How well do first-principles methods describe RbF (Fm-3m)?

Young's modulus: calculated: PBE+D4 35.08 GPa; DFT-LDA 43.47 GPa; MACE-MPA-0+D3(BJ) (machine-learned potential) 34.55 GPa; SCAN 38.16 GPa | measured: 33.35 GPa (NaCl structure, polycrystal, 298 K, Voigt-Reuss-Hill average of single-crystal constants, from single-crystal elastic constants)
Longitudinal speed of sound: calculated: MACE-MPA-0+D3(BJ) (machine-learned potential) 3.37 km/s; SCAN 3.626 km/s; PBE+D4 3.459 km/s; DFT-LDA 3.772 km/s | measured: 3.42 km/s (rock salt, polycrystal); 3.416 km/s (rock salt, 295 K, Hill average of single-crystal constants, ultrasonic pulse)
C11: calculated: PBE+D4 54.57 GPa; MACE-MPA-0+D3(BJ) (machine-learned potential) 57.46 GPa; DFT-LDA 82.86 GPa; SCAN 69.54 GPa | measured: 57 GPa (rock salt, single crystal); 55.3 GPa (295 K); 55.25 GPa (300 K); 55.2 GPa (NaCl type, single crystal, 298 K)
Electronic dielectric constant: calculated: DFT-LDA 2.229; GGA-PBE 2.185 | measured: 1.9 (table mostly at 300 K); 1.93 (293 K); 1.94; 1.96 (square of refractive index)
Poisson's ratio: calculated: SCAN 0.302; PBE+D4 0.279; MACE-MPA-0+D3(BJ) (machine-learned potential) 0.278; DFT-LDA 0.312 | measured: 0.303 (rock salt, single crystal, 300 K, Hill average from single-crystal constants, ultrasonic pulse); 0.299 (rock salt, 295 K, Hill average of single-crystal constants, ultrasonic pulse); 0.276 (298.15 K)
Volume: calculated: SevenNet-0 (machine-learned potential) 23.48 Å³/atom; PBE+D4 23.21 Å³/atom; GGA-PBE 22.96 Å³/atom; PET-MAD-S 1.6 (machine-learned potential) 22.23 Å³/atom; DFT-LDA 20.42 Å³/atom; MACE-MPA-0+D3(BJ) (machine-learned potential) 22.42 Å³/atom; PBE+D3(BJ) 22.79 Å³/atom; SCAN 22.08 Å³/atom | measured: 22.43 Å³/atom (diffraction)
Shear modulus: calculated: SCAN 14.66 GPa; DFT-LDA 16.57 GPa; MACE-MPA-0+D3(BJ) (machine-learned potential) 13.52 GPa; PBE+D4 13.71 GPa | measured: 12.84 GPa (rock salt, 295 K, Hill average of single-crystal constants, ultrasonic pulse); 13 GPa (rocksalt); 12.74 GPa (rock salt, single crystal, 300 K, Hill average from single-crystal constants, ultrasonic pulse); 12.7 GPa
Lattice constant a: calculated: DFT-LDA 5.467 Å | measured: 5.64 Å (cF8); 5.63 Å (NaCl structure, x-ray diffraction); 5.652 Å (fcc, 298 K); 5.652 Å (cubic NaCl)
Formation energy: calculated: PBE+D3(BJ) -2.756 eV/atom; SevenNet-0 (machine-learned potential) -2.652 eV/atom; DFT-LDA -2.847 eV/atom | measured: -557.7 kJ/mol, or -2.89 eV/atom (formation enthalpy, 298 K); -133.23 kcal/mol, or -2.8887 eV/atom (formation enthalpy, 298 K); -132.8 kcal/mol, or -2.879 eV/atom (formation enthalpy, 298 K); -133 kcal/mol, or -2.88 eV/atom (formation enthalpy, 298 K)
Highest zone-center phonon (calculated without LO-TO splitting): calculated: DFT-LDA 173.9 cm⁻¹ | measured: 156 cm⁻¹ (far-infrared reflection)